Crystal & Symmetry & System & Functional & Remark & Result & measured \\
\hline
Mg2CoO4 & P4122 & (001) surface & r²SCAN & may be polar & specific surface energy 1.40 J m⁻² & - \\
Ba$_{2}$AgC & P-1, No. 2 & - & r²SCAN & - & ρ$_{calc}$ 4.60 g/cm³; E$_{compound}$ − E$_{competing}$ phases 23 meV per atom; cohesive energy of the solid 3.81 eV per atom; total density of states (TDOS) at E$_{F}$ 0.71 per eV per atom & - \\
Y$_{2}$VTe$_{5}$ & C2/m, No. 12 & - & r2SCAN+rVV10 & - & volume per atom 32.5 Å³/atom & - \\
FeIr$_{2}$Zn & Fm-3m, No. 225 & - & r²SCAN & - & rigidity modulus 112 GPa; Young modulus 293 GPa & - \\
Sr$_{8}$V$_{6}$O$_{19}$ & C2, No. 5 & - & r2SCAN+U & not an altermagnet & current spin polarization along the optimal direction 0.00 %; maximum altermagnetic spin splitting 0.00 eV; avg. altermagnetic splitting ΔE$_{avg}$ 0.000 eV & - \\
AgZnAlO3 & P1 & - & r²SCAN & - & theoretical smallest direct gap 0.27 eV & - \\
ordered In$_{0.375}$Al$_{0.625}$As & C2, No. 5 & - & a photovoltaic cell's simulation (drift-diffusion, with HSE06's gap and AMSET on r2SCAN's bands) & - & η$_{cell}$ under lamp irradiation 30.3 %; FF under lamp light 78 %; I$_{sc}$ per watt of incident lamp light 454 mA/W; V$_{oc}$ under lamp light 0.85 V & - \\
Ba2ZnSb2 & Ibam & - & r2SCANh & - & volume per atom 36.1 Å³/atom & volume 35.37 Å³/atom (200 K, diffraction) \\